Computed values

KBiZr2O6 (space group Pmm2) / DFT-PBE (remark: doubtful) / hole eff. mass (directional harmonic avg.) 1.860 m_0
BaCdSbF (space group No. 129) / DFT-PBE / theoretical electronic band gap 0.29 eV
FeNi3CuAl3 (space group No. 99) / WC / heat of formation -0.42 eV/atom
PtPdSi2 (space group No. 26), +3.6% (010) biaxial strain / MACE-MPA-0 (machine-learned potential) / strain energy per atom 24.03 meV atom⁻¹ / mean in-plane stress σ_∥ (positive = tensile) 6.683 GPa
CuCoPtNi (space group No. 47), -1.5% (100) biaxial strain / DFT-PBEsol / density of states at the Fermi energy 1.297 states/eV per atom / ⟨v_F⟩ 2.696 10⁵ m/s / spin polarization P close to the Fermi level -60.59 % / maximum local spin moment 1.689 Bohr magnetons
CaMnSi (space group No. 129), -0.75% uniaxial deformation along [001] / DFT-PBE / net magnetization 0.65 μB/atom
MgZnBi4O12 (space group Pm), -0.8% biaxial strain in the (001) plane / DFT-PBEsol / mean atomic volume 13.2 A^3/atom
InScZnO4 (space group No. 160), (11-20) plane strained biaxially by +1.6%, remaining dimensions unchanged / DFT-PBEsol / hole eff. mass (directional harmonic avg.) 1.950 m_0 / strain energy per atom 6.065 meV atom⁻¹ / mean in-plane stress σ_∥ (positive = tensile) 5.002 GPa
RbCuMnS2 (space group No. 119), -3% (001) biaxial strain / CHGNet 0.3.0 (machine-learned potential) / mean atomic volume 21.4 A^3/atom
Al4AsPSb2 (space group No. 6), at 1.5 gigapascals / HSE06@PBE / theoretical electronic band gap 1.25 eV
InBAsBi (space group R3m) / r2SCAN+D3(BJ) / heat of formation 0.24 eV/atom
PbPtS4 (space group P-3m1) / SevenNet-0 (machine-learned potential) (remark: doubtful: it includes the strain energy of another functional's geometry) / heat of formation -0.10 eV/atom
LuTaO4 (space group P-4m2) / PBE0@PBE / theoretical electronic band gap 5.23 eV
zinc-blende AlP (space group No. 216), shear strain of +0.75% between the [110] and [001] directions / PBE0 / theoretical electronic band gap 3.06 eV; vs experimental value: unstrained AlP (F-43m): band gap 2.45 eV (300 K, indirect absorption edge)
GeSc2Te4 (space group No. 119) / DFT-PBEsol (remark: doubtful: the gap is so narrow that the bands may be crossed or inverted) / theoretical minimum direct band gap 0.091 eV
NiAg9 (space group P-6m2) / LAK (remark: doubtful: it includes the strain energy of another functional's geometry) / heat of formation 0.15 eV/atom
ScTi3N4 (space group No. 221) / rSCAN (remark: doubtful: it includes the strain energy of another functional's geometry) / heat of formation -2.01 eV/atom
MnFe4SiP2 (space group I4/mcm) / DFT-PBE / net magnetization 1.03 μB/atom
GeSiCSn (space group No. 156) / SCAN / electronic density of states near the Fermi level (within about 0.4 eV) 0.310 states/eV per atom
Al2PAs (space group P3m1), +3% uniaxial strain along [0001], other dimensions held / DFT (LDA) / hole eff. mass (directional harmonic avg.) 0.330 m_0 / strain energy per atom 9.194 meV atom⁻¹ / uniaxial stress (tension positive) 4.564 GPa
Hg3SeTe2 (space group No. 119) / DFT-PBEsol (remark: doubtful) / unit-cell edge length c 19.00 Å
PbVO2Se (space group No. 123) / DFT-PBE / mean atomic volume 16.1 A^3/atom
B3As2Sb (space group No. 8) / PBE+D2 (remark: doubtful: it includes the strain energy of another functional's geometry) / energy relative to the ordered Imm2 structure 14.04 meV atom⁻¹
A15 Zr3Au / DFT (LDA) / electronic density of states near the Fermi level (within about 0.2 eV) 1.063 states/eV per atom